{"compound": "V4FeO4", "space_group": "I4/m", "method": "PBEsol", "remark": "doubtful", "V/N [Å³ per atom]": 9.8}
{"compound": "Cu₂HgSnSTe₃", "space_group": "Cm, no. 8", "system": "+2% uniaxial strain along [010]", "method": "PET-OMAD-S (machine-learned potential)", "V/N [Å³ per atom]": 27.3}
{"compound": "C₂₀H₁₄S₂", "space_group": "P2₁/c, no. 14", "system": "at 2 GPa", "method": "HSE06+D3", "V/N [Å³ per atom]": 9.0, "observed": "C20H14S2 (P21/c) at ambient pressure: volume = 10.11 Å³/atom (93 K, diffraction)"}
{"compound": "CoPt₇", "space_group": "I4/mmm, no. 139", "system": "+1.6% biaxial strain in the (001) plane", "method": "SOGGA", "V/N [Å³ per atom]": 14.6}
{"compound": "WTiSi₂", "space_group": "Pmn2₁, no. 31", "method": "LDA", "V/N [Å³ per atom]": 14.0}
{"compound": "As₂TeSeBr₂", "space_group": "Pm, no. 6", "method": "HSE06+D3", "V/N [Å³ per atom]": 28.5}
{"compound": "Ir₂NbVO₈", "space_group": "Pmmm, no. 47", "method": "r²SCAN", "remark": "doubtful: the cell isn't fully relaxed", "V/N [Å³ per atom]": 10.8}
{"compound": "Si₂N₂O", "space_group": "Cmc2₁, no. 36", "method": "PBEsol", "V/N [Å³ per atom]": 12.1, "observed": "volume = 11.76 Å³/atom (diffraction)"}
{"compound": "W₃NP", "space_group": "I4/mcm, no. 140", "method": "PBEsol", "V/N [Å³ per atom]": 13.0}
{"compound": "Zr₅Te₄", "space_group": "I4/m, no. 87", "system": "-4.5% biaxial strain in the (001) plane", "method": "PBEsol", "V/N [Å³ per atom]": 22.9, "observed": "unstrained Zr5Te4 (I4/m): volume = 24.74 Å³/atom (293 K, diffraction)"}
{"compound": "Mg2CdGe4O7", "space_group": "R3m", "method": "PBEsol", "V/N [Å³ per atom]": 15.3}
{"compound": "BaSr₂Sc₂O₆", "space_group": "I4/mmm, no. 139", "method": "r2SCAN+D3(BJ)-ATM", "V/N [Å³ per atom]": 15.7}
{"compound": "Pt₅AgP", "space_group": "P4/mmm, no. 123", "method": "MS1", "V/N [Å³ per atom]": 15.1}
{"compound": "C₈H₁₈N₂Te₄", "space_group": "C2/m, no. 12", "method": "SevenNet-l3i5+D3(BJ) (machine-learned potential)", "remark": "doubtful: it relaxed to a cell whose proportions differ from the given one's by over 8%", "V/N [Å³ per atom]": 12.3}
{"compound": "Mg3Pt2Sn2", "space_group": "R-3m", "method": "PET-OMat-S (machine-learned potential)", "V/N [Å³ per atom]": 19.8}
{"compound": "TiIr₄Al₃", "space_group": "P4/mmm, no. 123", "method": "r²SCAN", "V/N [Å³ per atom]": 13.9}
{"compound": "InO", "space_group": "Immm, no. 71", "method": "r2SCAN-L", "V/N [Å³ per atom]": 18.5}
{"compound": "A15 V₃Ir", "space_group": "Pm3̄n, no. 223", "method": "r²SCAN", "V/N [Å³ per atom]": 13.5, "observed": "volume = 13.70 Å³/atom (diffraction)"}
{"compound": "Fe3Cu5", "space_group": "P2/m", "system": "at 16 GPa", "method": "PBEsol", "remark": "doubtful", "V/N [Å³ per atom]": 10.5}
{"compound": "ordered ZnSe₀.₂Te₀.₈", "space_group": "I4̄m2, no. 119", "method": "PBEsol", "V/N [Å³ per atom]": 26.8}
{"compound": "Pb2Nb2O7", "space_group": "C2/m", "method": "r²SCAN", "V/N [Å³ per atom]": 18.2}
{"compound": "ordered In₀.₂₅Ga₀.₇₅Sb₀.₇₅As₀.₂₅", "space_group": "R3m, no. 160", "method": "PET-OMAD-S (machine-learned potential)", "V/N [Å³ per atom]": 28.4}
{"compound": "Mo₆Co₇", "space_group": "R3̄m, no. 166", "system": "+0.8% uniaxial strain along [0001]", "method": "EAM (force field)", "V/N [Å³ per atom]": 13.7, "observed": "unstrained Mo6Co7 (R-3m): volume = 12.90 Å³/atom (diffraction)"}
{"compound": "Sn₃Br₂I₄", "space_group": "P3̄m1, no. 164", "system": "at 2 GPa", "method": "r2SCAN+rVV10", "V/N [Å³ per atom]": 35.3}